Calculated properties

compound  space group  case  functional  result  experimental value
CdSrSi  P6_3/mmc, No. 194  -  r²SCAN  electron occupation of the 4d subshell per cadmium atom 9.9; Cd 4d-band center vs. E_F (occupied states) -9.69 eV; electron occupation of the 3p subshell per silicon atom 4.2; Si 3p-band center vs. E_F (occupied states) -2.21 eV  -
Tl3CaPu2Te6  C2/m  -  r2SCAN+rVV10  Te 5p partial density of states at the Fermi level per eV per Te atom 0.078  -
indium(II) chloride (InCl2)  Pnna, No. 52  -  r2SCAN+rVV10  distance between the nearest indium and chlorine atoms 2.38 Å  -
Pb5Te4Se  I4/mmm, No. 139  -  r2SCAN+rVV10  zz component of the Se electric-field-gradient tensor in its principal axis system 1.18 ×10²¹ V/m²; (V_xx − V_yy)/V_zz at the Se site 0.00  -
ZrAl2Sr3O9  P-3m1, No. 164  -  r²SCAN  mean Bader effective charge Q_B of Sr 1.62 e; mean Bader effective charge Q_B of Al 2.60 e; mean Bader effective charge Q_B of Zr 2.61 e; mean Bader effective charge Q_B of O -1.41 e  -
Np2Tl3RbSe6  C2/m, No. 12  Np-237 Mossbauer data  r2SCAN+rVV10  neptunium isomer shift referenced to NpAl2 1 mm/s  -
AlAu4  P2_13, No. 198  -  r²SCAN  volume per atom 17 A^3/atom  volume 16.59 Å³/atom (diffraction)
IrSrCl6  C2/c, No. 15  -  r2SCAN+rVV10  zz component of the Sr electric-field-gradient tensor in its principal axis system 2.72 ×10²¹ V/m²; (V_xx − V_yy)/V_zz at the Sr site 0.09; magnitude of the Sr quadrupole coupling constant 20.1 MHz; highest zero-field quadrupole resonance frequency of the Sr nuclei 3.35 MHz  -
IrV12Ge3  Pmmm, No. 47  -  r²SCAN  electron occupation of the 3d subshell per vanadium atom 4.0; V 3d-band center vs. E_F (occupied states) -1.65 eV; electron occupation of the 5d subshell per iridium atom 7.8; Ir 5d-band center vs. E_F (occupied states) -4.08 eV; electron occupation of the 4s subshell per germanium atom 1.3; Ge 4s-band center vs. E_F (occupied states) -9.73 eV  -
Ga2Pt2ZrCa  P-3m1, No. 164  -  r²SCAN  ε_1 at 633 nm 2.9; imaginary permittivity ε″ at 633 nm 9.9  -
CuSc3Ge3  C2/m, No. 12  -  r²SCAN  intensity reflection coefficient at 450 nm 47 %; intensity reflection coefficient at 550 nm 47 %; intensity reflection coefficient at 633 nm 48 %; intensity reflection coefficient at 650 nm 47 %  -
Zn6Cu6Ca  Immm, No. 71  -  r²SCAN  volume per atom 14 A^3/atom  -
C14H12F2N4S2  P-1, No. 2  -  r2SCAN+rVV10  electron occupation of the 2p subshell per carbon atom 2.7; DOS-weighted average of E − E_VBM over occupied C 2p states -5.60 eV; electron occupation of the 1s subshell per hydrogen atom 0.7; DOS-weighted average of E − E_VBM over occupied H 1s states -5.81 eV; electron occupation of the 2p subshell per nitrogen atom 3.6; DOS-weighted average of E − E_VBM over occupied N 2p states -4.43 eV  -
K2Cr2UTe6  C2/m  -  r2SCAN+rVV10  calculated bandgap 0.3 eV  -
NpAc3Rb3S8  R-3m, No. 166  -  r2SCAN+rVV10  electron occupation of the 4p subshell per rubidium atom 6.0; DOS-weighted average of E − E_VBM over occupied Rb 4p states -10.34 eV; electron occupation of the 6d subshell per actinium atom 1.7; electron occupation of the 5f subshell per actinium atom 0.5; DOS-weighted average of E − E_VBM over occupied Ac 5f states -2.60 eV; electron occupation of the 6d subshell per neptunium atom 2.3  -
V3NiZn2O8  C2, No. 5  -  r2SCAN+U  hole effective mass along the b axis 1.9 m0; hole effective mass m_h* at 11° from [001] 2.8 m0; hole effective mass at 11 degrees from the direction perpendicular to the bc plane 8.5 m0  -
ZnCo2MnN  P4/mmm, No. 123  -  r²SCAN  electron occupation of the 2p subshell per nitrogen atom 4.4; N 2p-band center vs. E_F (occupied states) -6.78 eV  -
As2Se2S  R3m, No. 160  -  r2SCAN+rVV10 shifted to the HSE06 gap  refractive index at 589 nm (E ⊥ c) 6.98; real part of the refractive index for E ∥ c at 589 nm 5.97  As2Se2S (amorphous): refractive index 2.7 (at 1550 nm)
Co2CdTlCl8  P-1, No. 2  -  HSE  largest sphere-integrated Co moment magnitude 2.72 μB; largest sphere-integrated Cl moment magnitude 0.20 μB  -
AlCu3Ca4  Pmm2, No. 25  -  r²SCAN  ⟨V_Bader⟩(Ca) 16.6 Å³; ⟨V_Bader⟩(Cu) 33.2 Å³; ⟨V_Bader⟩(Al) 32.8 Å³  -
TaP2O7  Pa-3, No. 205  -  r2SCAN shifted to the HSE06 gap  refractive index extrapolated to infinite wavelength 1.89; high-frequency dielectric constant ε_∞ 3.57; 589 nm refractive index 1.33; photon energy at which the direct absorption coefficient reaches 1 μm⁻¹ 1.57 eV; calculated absorption onset energy minus bandgap 0.05 eV; photon energy at which the direct absorption coefficient reaches 10 μm⁻¹ 1.66 eV  -
PaPuO4  R-3m  -  r²SCAN  m_e* (DOS) 4.9 m0; conduction-band effective DOS at 300 K 2.7e+20 cm⁻³; energy distance to the next-lowest conduction band with the same spin orientation 0.02 eV; hole effective mass 5.5 m0; DOS effective mass m*_DOS (holes) 8.3 m0; N_V (300 K) 6e+20 cm⁻³  -
TiCaNa2O4  I-42m, No. 121  -  r²SCAN  effective hole mass parallel to the ab plane 8.4 m0  -
AgCu4Sb  F-43m, No. 216  -  r²SCAN  electron occupation of the 3d subshell per copper atom 9.8; Cu 3d-band center vs. E_F (occupied states) -2.91 eV; electron occupation of the 4d subshell per silver atom 9.9; Ag 4d-band center vs. E_F (occupied states) -5.01 eV; electron occupation of the 5s subshell per antimony atom 1.8; Sb 5s-band center vs. E_F (occupied states) -9.51 eV  -
Cd8Pt4Ca3  Fm-3m, No. 225  -  r²SCAN  formation enthalpy -0.6 eV per atom  -
L12 HfAl3  Pm-3m  -  r²SCAN  rigidity modulus 71.3 GPa; Young's modulus of elasticity 177 GPa; Poisson's ratio ν 0.24; mass per unit volume 6.43 g/cm^3; inverse volume compressibility 114 GPa; universal anisotropic index 0.08  HfAl3 (I4/mmm): density 6.31 g/cm³ (X-ray)
BiZrHfSb  P-3m1, No. 164  -  r2SCAN+rVV10  mean interband ε″ (800–2500 nm) 33  -
Cs2PdAs2  Cmcm  -  r2SCAN+rVV10  single-crystal elastic constant C44 10.7 GPa; single-crystal elastic constant C55 8.6 GPa; single-crystal elastic constant C66 15.2 GPa  -
NiCr2B2  P4/mbm, No. 127  -  r²SCAN  Drude plasma energy ħΩ_p 2.55 eV; Fermi-surface rms average of v_F 1.80 ×10⁵ m/s; ρλ 14.5 ×10⁻¹⁶ Ω m²; minimum plasma frequency 2.33 eV; largest principal plasma frequency 2.93 eV; ρ_0λ along the best axis 10.4 ×10⁻¹⁶ Ω m²  -
ZnMgNa2Sb2  Ibam, No. 72  -  r2SCAN+rVV10 shifted to the HSE06 gap  calculated absorption onset energy minus bandgap 1.00 eV; photon energy at which the direct absorption coefficient reaches 10 μm⁻¹ 2.43 eV; direct absorption coefficient at 589 nm 2.9 per μm; ideal solar cell efficiency η (thickness L = 0.5 μm, direct absorption) 10.9 %  -
Ir6MnCr  P4/mmm, No. 123  -  r²SCAN  rigidity modulus 202 GPa; Young's modulus of elasticity 498 GPa; Poisson's ratio ν 0.23; mass per unit volume 18.9 g/cm^3; inverse volume compressibility 307 GPa; universal anisotropic index 0.34  -
CoMg3Cl8  R-3m, No. 166  -  r2SCAN+U+rVV10  electron occupation of the 3d subshell per cobalt atom 7.2; DOS-weighted average of E − E_VBM over occupied Co 3d states -2.82 eV; electron occupation of the 3p subshell per chlorine atom 5.7; DOS-weighted average of E − E_VBM over occupied Cl 3p states -1.94 eV  -